compound	symmetry	theory	calculated band gap [eV]	measured
cubic Ti$_{3}$Sb (titanium antimonide)	Pm$\bar{3}$m, No. 221	DFT-PBEsol	0.00	Ti3Sb (Pm-3n): band gap 0 eV (a metal, no gap)